Simulation summary

K₃MnB₂O₆ (space group Pnnm) by PBE+U -> lattice parameter a 7.486 Å, cell length b 10.14 Å, c 5.057 Å
Li4GdCu5Cd2 (space group P4/mbm) by PBE+U -> lattice parameter a 8.673 Å, c 5.119 Å
LiMn₂F₆ (space group P321) by PBE+U -> lattice parameter a 8.843 Å, c 4.750 Å
TlBiSe₂ (space group R3̄m) by r²SCAN -> lattice parameter a 4.278 Å, c 22.84 Å, calculated density 7.863 g/cm3, mean nearest-neighbour distance 3.047 Å, min. Se–1NN distance 2.969 Å, longest Se bond length in the first coordination shell 3.280 Å [observed: a = 4.24, c = 22.33 Å (rhombohedral)]
α-CdSO₄ by GGA-PBE -> lattice parameter a 6.571 Å, cell length b 4.870 Å, c 4.898 Å, calculated density 4.417 g/cm3, mean nearest-neighbour distance 1.624 Å [observed: a = 6.558, b = 4.698, c = 4.719 Å (diffraction, on the paper's own axes), density 4.691 g/cm³ (293 K)]
Ga2AlN3 (space group P3m1), +4.5% biaxial strain in the (0001) plane by GGA-PBEsol -> lattice parameter a 3.294 Å, c 7.584 Å, calculated density 4.858 g/cm3, mean nearest-neighbour distance 1.936 Å, min. Ga–1NN distance 1.951 Å, longest Ga bond length in the first coordination shell 1.999 Å
Dy₂V₁₂AlSn₁₁ (space group P6̄m2) by GGA-PBE -> lattice parameter a 5.488 Å, c 18.48 Å
ScIn₂N₃ (space group P3m1) by GGA-PBEsol -> lattice parameter a 3.503 Å, c 8.498 Å, calculated density 5.822 g/cm3, mean nearest-neighbour distance 2.122 Å
Ba₂SnPbO₆ (space group P4/mmm), at 2.5 GPa by GGA-PBEsol -> lattice parameter a 4.186 Å, c 8.382 Å, calculated density 7.876 g/cm3, mean nearest-neighbour distance 2.241 Å, min. Ba–1NN distance 2.929 Å, longest Ba bond length in the first coordination shell 2.995 Å
ordered PbTi₀.₅Hf₀.₅O₃ (space group Amm2) by GGA-PBEsol -> lattice parameter a 4.018 Å, cell length b 7.985 Å, c 8.248 Å, calculated density 9.247 g/cm3, mean nearest-neighbour distance 2.041 Å, min. O–1NN distance 1.790 Å
CdZnSeTe (space group R3m) by LDA -> lattice parameter a 4.218 Å, c 21.05 Å, calculated density 5.905 g/cm3, mean nearest-neighbour distance 2.554 Å, min. Zn–1NN distance 2.522 Å, longest Zn bond length in the first coordination shell 2.588 Å
ordered Ga₀.₄Al₀.₆P₀.₄As₀.₆ (space group Cm) by GGA-PBE -> lattice parameter a 20.74 Å, cell length b 3.994 Å, c 5.637 Å, calculated density 3.748 g/cm3, mean nearest-neighbour distance 2.418 Å, angle β between the conventional lattice vectors a and c 105.8 deg